Computed values

Calculations on Rb₄PdPtSe₄ (space group C2/m) with HLE16 yield an average high-frequency dielectric constant of 5.154 and a mean long-wavelength refractive index of 2.270.
Calculations on Fr₂AgAuS₂ (space group C2/m) with r2SCAN+D3(BJ) yield an average high-frequency dielectric constant of 4.221 and a mean long-wavelength refractive index of 2.054.
With DFT-PBEsol, we obtain for AgCuAl₂Se₄ (space group I-42m) (remark: doubtful) an average high-frequency dielectric constant of 8.454 and a mean long-wavelength refractive index of 2.908.
Experimentally, KTaO3 (Pm-3m) has an electronic permittivity of 4.3 (single crystal, infrared reflectivity) and a refractive index of 2.24 (cubic perovskite, single crystal, paraelectric phase). Calculations on cubic perovskite KTO (optimized from Pm-3m input geometry) with DFT-r2SCAN yield an average high-frequency dielectric constant of 4.909, a mean long-wavelength refractive index of 2.216 and a refractive index difference ne − no of 0.000.
With DFT-r2SCAN, we obtain for ordered Ba₀.₅Sr₀.₅AlGaO₄ (space group P-3) an average high-frequency dielectric constant of 3.069, a mean long-wavelength refractive index of 1.752 and a refractive index difference ne − no of -0.044.
Calculations on FrRb2I2Br (space group Cm) with DFT-PBEsol yield an average high-frequency dielectric constant of 2.849 and a mean long-wavelength refractive index of 1.688.
With DFT-PBEsol, we obtain for K₂SnBrI₃ (space group Immm) (remark: doubtful) an average high-frequency dielectric constant of 6.198 and a mean long-wavelength refractive index of 2.490.
Experimentally, ZnS (F-43m) at ambient pressure has an electronic permittivity of 5.13. Experimentally, ZnS (phase not stated) at ambient pressure has a refractive index of 2.356 (Ag-activated). Experimentally, ZnS (wurtzite, P63mc) at ambient pressure has a size of the birefringence of 0.004 (single crystal, at 1400 nm). With r2SCAN+D3(BJ), we obtain for ZnS (space group P63mc) (at 10 GPa) an average high-frequency dielectric constant of 5.480, a mean long-wavelength refractive index of 2.341 and a refractive index difference ne − no of 0.004.